Simulation summary

According to PET-MAD-S 1.6 (machine-learned potential), fluorite CdF2 (Fm-3m) (-0.75% uniaxial strain along [111]) has a volume of 13.0 Å³ per atom. Measurements on unstrained CdF2 (Fm-3m) find a volume of 13.03 Å³/atom (diffraction). At the hybrid DFT (HSE06) level, HfMg$_{2}$O$_{6}$Ti (#146) (under uniaxial strain of -0.75% in the [0001] direction) shows a calculated band gap of 5.40 eV. According to HSE06+D3, I$_{6}$Pb$_{2}$Zn (#162) (using the Pb$_{2}$CdI$_{6}$ cell parameters) has a calculated band gap of 3.02 eV. At the DFT-LDA level, InGa3P2As2 (R3m) shows a volume of 22.2 Å³ per atom. According to DFT-LDA, Cu$_{2}$HgS$_{2}$Se$_{2}$Si (#42) has a mean electron mass of 0.10 electron masses. According to r2SCAN+D3(BJ), Zr3Te2 (I4/mmm) has an energy of formation of -0.87 eV per atom. According to DFT (PBEsol), GeHf$_{2}$O$_{8}$Pb (#65) (remark: doubtful) has a mean electronic relative permittivity of 5.349, a mean lattice thermal conductivity at 300 K of 13.49 W/(m K), a mean lattice thermal conductivity at 300 K with a single isotope of each element of 13.57 W/(m K) and a long-wavelength refractive index (mean over directions) of 2.313. According to TM, PtRh$_{3}$ (#139) has an energy of formation of -0.02 eV per atom. At the DFT (r2SCAN) level, BaO$_{2}$Zn (#152) (under uniaxial strain of -1% in the [1-100] direction) (remark: without LO-TO splitting) shows a top optical phonon of 634 cm⁻¹. According to hybrid DFT (HSE06), S$_{5}$SeTi$_{3}$ (#8) (remark: doubtful: it includes the strain energy of another functional's geometry) has an energy of formation of -1.44 eV per atom. At the PBEsol+DMFT level, Pt7Ni2 (P-31m) shows a largest lasting moment of a d shell in the paramagnet of 0.554 μB, a largest instantaneous moment of a d shell of 1.061 μB and a mass enhancement of the quasiparticles of 1.576. At the DFT (r2SCAN) level, Si$_{4}$Ta$_{3}$ (#139) shows a density of 10.27 g/cm³, a mean distance to the nearest neighbour of 2.696 Å, a lattice constant a of 3.316 Å, a lattice constant c of 19.27 Å and a mean distance from the Ta site to its first shell of neighbours of 2.861 Å. According to PET-OMat-S (machine-learned potential), Ge$_{2}$LaMn$_{2}$N (#65) has a shear modulus (Hill average) of 52.43 GPa, a Young's modulus (Hill average) of 132.4 GPa, a Poisson's ratio (Hill average) of 0.263, a longitudinal speed of sound in a polycrystal of 4.785 km/s, a transverse speed of sound in a polycrystal of 2.713 km/s and an elastic Debye temperature of 357.5 K. At the SevenNet-l3i5 (machine-learned potential) level, CNNb$_{2}$W$_{2}$ (#119) shows a bulk modulus of 196 GPa. At the DFT (r2SCAN) level, AlInNb2O8 (P2) (remark: doubtful) shows a mean electron mass of 1.72 electron masses. At the DFT (PBEsol) level, AlNi$_{2}$ (#227) (using the Ni$_{2}$In cell parameters) shows a net moment of 0.00 μB per atom.